First-principles data

- cubic mercuric telluride (F-43m), +1% uniaxial strain along [111]: Stillinger-Weber (force field) volume 33.8 Å³ per atom; vs lab value: unstrained HgTe (F-43m): volume 34.01 Å³/atom (diffraction)
- tetragonal TiPt₈ (I4/mmm): hybrid DFT (HSE06) lowest optical phonon at the zone centre (negative if imaginary) 95.38 cm⁻¹
- orthorhombic cadmium orthostannate (Pbam): CHGNet 0.3.0+D3(BJ) (machine-learned potential) (remark: without LO-TO splitting) highest zone-center phonon 545 cm⁻¹
- tetragonal TaRu₂RhAl₂ (P4mm): hybrid DFT (HSE06) volume 14.2 Å³ per atom
- Nb3Au (Pm-3n), +0.5% biaxial strain in the (110) plane: DFT (PBEsol) lowest optical phonon at the zone centre (negative if imaginary) 81.69 cm⁻¹
- NaFePb2O6 (R3): r2SCAN+rVV10 magnetic moment 0.30 μB per atom
- tetragonal RuPtAl₂ (P4/mmm): DFT (r2SCAN) phonon-limited resistivity at 300 K 3.0 μΩ cm
- La3AgO6 (P2/m): DFT (r2SCAN) (remark: without LO-TO splitting) highest zone-center phonon 602 cm⁻¹
- rhombohedral BeCdZn₂Te₄ (R3m): WC calculated smallest direct gap 0.979 eV
- tetragonal Pt₅InP (P4/mmm): rSCAN density of states within about 0.2 eV of the Fermi level 0.177 states/eV per atom
- orthorhombic GaB₃Sb₄ (Pmm2): hybrid DFT (HSE06) calculated band gap 0.45 eV
- triclinic Hg₄AsP₇ (P1): HISS volume 23.1 Å³ per atom